DFT results

With PBEsol, we obtain for a freestanding sheet of gallium(II) selenide (GaSe) (in-plane strain: +0.8%, biaxial) an ionization potential of 5.8 eV.
With r2SCAN, we obtain for vanadium iron phosphide (VFeP) (F-43m, No. 216) a hole mass (harmonic mean over directions) of 0.969 m_e.
With PBEsol, we obtain for Ge2SiN4 (Cc, No. 9) (+3.38% [010]/[001] shear strain) a theoretical band gap of 2.5 eV.
Calculations on silicon carbide (SiC) (P3m1, No. 156) (biaxially strained by +1.5% in the (0001) plane) with PBE yield a theoretical smallest direct gap of 2.844 eV. Experiment gives unstrained SiC (3C, F-43m) a smallest direct gap of 6.0 eV (298 K).
With LDA, we obtain for sodium hexafluorophosphate (NaPF6) (R-3, No. 148) a volume of 11 Å³ per atom. As measured, NaPF6 (Fm-3m) has a volume of 13.79 Å³/atom (diffraction).
With GFN1-xTB (tight binding), we obtain for In3PAs2 (P63mc, No. 186) a shear modulus (Hill average) of 17.47 GPa, a Young's modulus (Hill average) of 47.61 GPa, an elastic constant C11 of 82.02 GPa, an elastic constant C12 of 47.15 GPa, an elastic constant C13 of 39.69 GPa and an elastic constant C33 of 104.9 GPa.
Calculations on B8 magnesium telluride with PBE+D4 yield a volume of 26 Å³ per atom. In experiments on MgTe (P63mc), the volume is 32.42 Å³/atom (diffraction).
Calculations on ScLuO3 (R-3c) with PBEsol yield an energy of formation of -3.4 eV per atom.